First-principles data

Crystal	System	Functional	Cell volume per atom [Å³/atom]	experimental value
zinc-blende indium nitride	-	PET-OMat-S (machine-learned potential)	16.1	InN (P63mc): volume = 15.39 Å³/atom (diffraction)
1T-titanium diselenide	at 3 GPa	PBE+D3(BJ)	19.4	TiSe2 (P-3m1) at ambient pressure: volume = 21.60 Å³/atom (diffraction)